First-principles data

crystal  symmetry  case  functional  result  measured
AgCuAl  R3m  -  GGA-PBE  a-axis lattice constant 2.864 Å; cell length c 19.27 Å; D_calc 7.220 g/cm^3; mean NN distance 2.625 Å; separation of the closest pair of atoms 2.552 Å  -
Ruddlesden-Popper Sr2TiO4  -  Sc incorporated on the Ti sublattice, 1 in every 5 substituted  GGA-PBEsol  a-axis lattice constant 3.913 Å; cell length c 12.52 Å; mean distance between the dopant and its 6 nearest neighbours 2.054 Å; volumetric strain based on volume per atom 1.922 %  -
theta-CuGa2  -  -  GGA-PBEsol  a-axis lattice constant 2.822 Å; cell length c 5.742 Å  a = 2.83, c = 5.84 Å (tetragonal, cell with 3 atoms)
tetragonal Hf5 N6 Ti1  P4/mmm, tetragonal  -  r2SCAN meta-GGA  a-axis lattice constant 3.163 Å; cell length c 13.47 Å  -
Pb5SeTe4  I4/mmm  -  GGA-PBEsol  a-axis lattice constant 4.515 Å; cell length c 31.86 Å; D_calc 8.313 g/cm^3; mean NN distance 3.148 Å; separation of the closest pair of atoms 3.049 Å  -
trigonal ordered Ge0.5Si4.5C  P3m1, trigonal  As incorporated on the Si sublattice (site 2 of 9), As doping level: 11.1%  GGA-PBE  a-axis lattice constant 3.611 Å; cell length c 18.68 Å; mean distance between the dopant and its 4 nearest neighbours 2.413 Å; volumetric strain based on volume per atom 0.261 %  -
orthorhombic Ag2 Al5 Ni1  Pmm2, orthorhombic  -  GGA-PBEsol  a-axis lattice constant 2.989 Å; lattice parameter b 3.788 Å; cell length c 10.75 Å; D_calc 5.584 g/cm^3; mean NN distance 2.582 Å; separation of the closest pair of atoms 2.408 Å  -
MnPS3  C2/m  Zn substituting for Mn, 1 in 6  rev-vdW-DF2  a-axis lattice constant 5.990 Å; lattice parameter b 10.39 Å; cell length c 6.706 Å; mean distance between the dopant and its 6 nearest neighbours 2.570 Å; volumetric strain based on volume per atom -0.024 %  -
trigonal ordered Ge0.25Si0.75  P3m1, trigonal  -  r2SCAN meta-GGA  a-axis lattice constant 3.868 Å; cell length c 25.58 Å  -
orthorhombic Cl1 O1 V1  Pmmn, orthorhombic  -  PBE+D3(BJ)  a-axis lattice constant 3.324 Å; lattice parameter b 3.751 Å; cell length c 7.759 Å; D_calc 3.515 g/cm^3; mean NN distance 2.081 Å; mean interlayer distance 7.759 Å  a = 3.295 Å (powder X-ray Rietveld refinement, on the paper's own axes), density = 3.45 g/cm³ (X-ray density)
Ga6 S2 Se1 Te3  -  two-dimensional crystal  GGA-PBEsol  a-axis lattice constant 6.676 Å; z_max − z_min of the atomic positions 4.925 Å  -
tetragonal Bi1 Ca1 F1 Zn1  P4/nmm, tetragonal  -  r2SCAN meta-GGA  a-axis lattice constant 4.225 Å; cell length c 9.330 Å; D_calc 6.647 g/cm^3; mean NN distance 2.596 Å; separation of the closest pair of atoms 2.409 Å  -
Ge5Si9  R3m  -  GGA-PBE  a-axis lattice constant 3.935 Å; cell length c 67.42 Å  -
purple plague (Al2Au)  Fm-3m  Pt substituting for Au, 1 in 8  GGA-PBEsol  a-axis lattice constant 5.988 Å; mean distance between the dopant and its 8 nearest neighbours 2.542 Å; volumetric strain based on volume per atom -0.613 %  -
monoclinic Lu1 O4 Ta1  P2/c, monoclinic  Ir incorporated on the Ta sublattice, 1 in every 4 substituted  GGA-PBE  a-axis lattice constant 4.989 Å; lattice parameter b 5.723 Å; cell length c 5.272 Å; mean distance between the dopant and its 6 nearest neighbours 1.999 Å; volumetric strain based on volume per atom -0.475 %  -
rhombohedral ordered In0.5Ga0.5Se  R3m, rhombohedral  Zn incorporated on the In sublattice, 1 in every 7 substituted  PBE+D3(BJ)  a-axis lattice constant 3.899 Å; cell length c 23.82 Å; mean distance between the dopant and its 4 nearest neighbours 2.462 Å; volumetric strain based on volume per atom -1.987 %  -
InGaAlSb3  Imm2  Ge substituting for Sb (next to 2 Ga and 2 In), 16.7% Ge  GGA-PBEsol  a-axis lattice constant 4.353 Å; lattice parameter b 4.325 Å; cell length c 18.90 Å; mean distance between the dopant and its 4 nearest neighbours 2.551 Å; volumetric strain based on volume per atom -3.626 %  -
monoclinic Co1 Ge4 Ni1 Pd2  Pm, monoclinic  Ga incorporated on the Ge sublattice (site 1 of 4), Ga doping level: 12.5%  DFT-LDA  a-axis lattice constant 5.524 Å; lattice parameter b 3.342 Å; cell length c 6.057 Å; mean distance between the dopant and its 8 nearest neighbours 2.564 Å; volumetric strain based on volume per atom -0.279 %  -
orthorhombic Nb1 W3  Cmmm, orthorhombic  -  r2SCAN meta-GGA  a-axis lattice constant 3.192 Å; lattice parameter b 4.523 Å; cell length c 9.072 Å; D_calc 16.34 g/cm^3; mean NN distance 2.739 Å; separation of the closest pair of atoms 2.730 Å  -
stannite CuZn2GaSe4  -  Mg incorporated on the Cu sublattice, 1 in every 4 substituted  GGA-PBEsol  a-axis lattice constant 5.667 Å; cell length c 11.27 Å; mean distance between the dopant and its 4 nearest neighbours 2.560 Å; volumetric strain based on volume per atom 2.967 %  -
ScInAl2O6  Cm  -  GGA-PBEsol  a-axis lattice constant 12.73 Å; lattice parameter b 3.144 Å; cell length c 5.886 Å; D_calc 4.457 g/cm^3; mean NN distance 1.836 Å; average bond length from In to its 6 closest atoms 2.168 Å  -
cubic Cd1 Cl3 K1  Pm-3m, cubic  -  GGA-PBEsol  a-axis lattice constant 5.158 Å  -
Ge2SiC  R3m  -  DFT-LDA  a-axis lattice constant 3.527 Å; cell length c 17.93 Å; D_calc 4.781 g/cm^3; mean NN distance 2.093 Å; separation of the closest pair of atoms 1.987 Å  -
trigonal As1 Cl1 Mg2  P3m1, trigonal  ε_biaxial = -1.2%, strain plane (0001) in the ordered-cell basis  GGA-PBEsol  a-axis lattice constant 3.984 Å; cell length c 6.533 Å  -
D019 WIr3  -  -  r2SCAN meta-GGA  a-axis lattice constant 5.516 Å; cell length c 4.409 Å  a = 5.499, c = 4.394 Å (powder, time-of-flight neutron diffraction)
hexagonal C1 In1 Sc1 Ta1  P-6m2, hexagonal  Pb incorporated on the In sublattice (next to 6 In and 6 Sc), Pb doping level: 12.5%  GGA-PBE  a-axis lattice constant 3.241 Å; cell length c 14.79 Å; mean distance between the dopant and its 12 nearest neighbours 3.218 Å; volumetric strain based on volume per atom 0.170 %  -
trigonal ordered Mg0.5Zn0.5O  P3m1, trigonal  F incorporated on the O sublattice (site 2 of 6), F doping level: 5.56%  GGA-PBEsol  a-axis lattice constant 3.278 Å; cell length c 15.57 Å; mean distance between the dopant and its 4 nearest neighbours 2.169 Å; volumetric strain based on volume per atom 1.777 %  -
rhombohedral ordered Ge0.5Si0.5C  R3m, rhombohedral  -  GGA-PBEsol  a-axis lattice constant 3.155 Å; cell length c 15.46 Å  -
antifluorite Li2Se  -  -  r2SCAN meta-GGA  a-axis lattice constant 5.985 Å  a = 6.02 Å (anti-fluorite, 298 K)
tetragonal ordered CdSe0.5Te0.5  P-4m2, tetragonal  Sb incorporated on the Se sublattice, Sb doping level: 12.5%  GGA-PBEsol  a-axis lattice constant 4.487 Å; cell length c 6.253 Å; mean distance between the dopant and its 4 nearest neighbours 2.752 Å; volumetric strain based on volume per atom 0.864 %  -
monoclinic Au1 In3 Sn1  Cm, monoclinic  -  GGA-PBEsol  a-axis lattice constant 22.10 Å; lattice parameter b 3.498 Å; cell length c 3.138 Å; D_calc 9.129 g/cm^3; mean NN distance 3.005 Å; ∠(a, c) of the conventional cell 98.09 deg  -
trigonal Cd1 I1 Mg1 P1  P3m1, trigonal  ε_biaxial = -1%, strain plane (0001) in the ordered-cell basis  GGA-PBE  a-axis lattice constant 4.302 Å; cell length c 8.186 Å  -